| crystal | symmetry | case | functional | remark | result | expt. |
|---|---|---|---|---|---|---|
| Zn4InScO7 | P6_3/mmc | - | PBE | - | bulk elastic modulus 134 GPa | - |
| IrMoO5 | Amm2 | +2.4% (001) biaxial strain | PBE | - | calculated E_gap 0.0 eV | - |
| delta′-LiAl3 | - | - | r2SCAN | - | N(E) within ~0.2 eV of EF 0.298 states/eV per atom; mean Fermi speed 12.24 10⁵ m/s | - |
| InGaAl2N4 | P-4m2 | - | LDA | without LO-TO splitting | highest optical phonon frequency at Γ 775 cm-1 | - |
| LuFeO3 | P63cm | - | PBE | - | a-axis lattice constant 6.048 Å; lattice parameter c 11.39 Å; density 7.695 g cm⁻³; ⟨dNN⟩ 1.989 Å; smallest first-neighbour distance of lutetium 2.228 Å; largest Lu–ligand distance in the first coordination shell 2.356 Å | a = 5.965, c = 11.702 Å; LuFeO3 (Pnma): density = 8.46 g/cm³ (single crystal, X-ray density, X-ray diffraction) |
| h-BN | P63/mmc | +0.5% biaxial strain in the (0001) plane | WC | - | calculated E_gap 3.4 eV | unstrained BN (hexagonal, P63/mmc): band gap = 5.96 eV (indirect) |
| tetragonal chromium monoboride | I4_1/amd | uniaxial strain ∥ [100]: -1.5% | rev-vdW-DF2 | - | N(E) within ~0.2 eV of EF 0.514 states/eV per atom | - |
| EuBi3 | P4/mmm | -1.5% (001) biaxial strain | AM05+U | - | calculated E_gap 0.0 eV | - |
| gallium mononitride | - | uniaxial strain ∥ [1-100]: -2% | GFN1-xTB (tight binding) | - | min. optical phonon freq. at Γ (imag. as negative) 97.23 cm-1 | - |
| α-elemental tin | - | - | PBEsol | - | mean atomic volume 35 Å³/atom | volume = 34.19 Å³/atom (diffraction) |
| silicon(IV) oxide | P4_12_12 | at 5 GPa | rev-vdW-DF2 | doubtful: it includes the strain energy of another functional's geometry | enthalpy relative to the P6222 phase -38.36 meV per atom | - |
| WMoSSe3 | P3m1 | +1% (0001) biaxial strain | PBE0@PBE | - | calculated minimum direct energy gap 2.633 eV | - |